Benchmark for Er4Si2O7S3 (I41/amd)

### Density
| source | value | notes |
|---|---|---|
| DFT (r2SCAN) | 6.88 g/cm³ | calculated |
| lab | 6.813 g/cm³ | tetragonal, from X-ray lattice parameters |

### Volume
| source | value | notes |
|---|---|---|
| DFT (r2SCAN) | 14.08 Å³/atom | calculated |
| lab | 14.22 Å³/atom | diffraction |